First-principles data

We ran r2SCAN+rVV10 on Cd4TeSe2S (I-42m) and found that its net magnetization is 0.00 Bohr magnetons per atom.
When L12 Pd₃La (Pm3̄m, No. 221) is calculated with r2SCAN, the computed E_gap is 0.00 eV. In the lab, it shows a band gap of 0 eV (a metal, no gap).
When ScAsTe (Pnma) is calculated with vdW-DF-cx, the formation energy is -1.06 eV per atom.
When SnNa₂F₆ (P4₂/mnm, No. 136) is calculated with HSE06, the computed minimum direct band gap is 7.67 eV.
We ran r2SCAN on V₂TiN (P4/nmm, No. 129) and found that its highest magnetic moment on any atom is 0.92 μ_B, its μ0M is 0.00 T, its magnitude of the spin polarization at the Fermi level is 0.00 % and its magnetic energy difference ΔE = E_other − EFM (lowest-energy other order) is -34 meV per magnetic atom.
We ran r2SCAN on TiCd₂O₄ (Fd3̄m, No. 227) and found that its volume per atom is 13.0 Å^3/atom.
When hexagonal NiMg₂ (P6₂22, No. 180) is calculated with r2SCAN, the volume per atom is 16.7 Å^3/atom. When it is measured, the volume is 17.25 Å³/atom (diffraction).
When W₂VCrO₈ (C2/m, No. 12) is calculated with r2SCAN+U, the B0 is 243 GPa.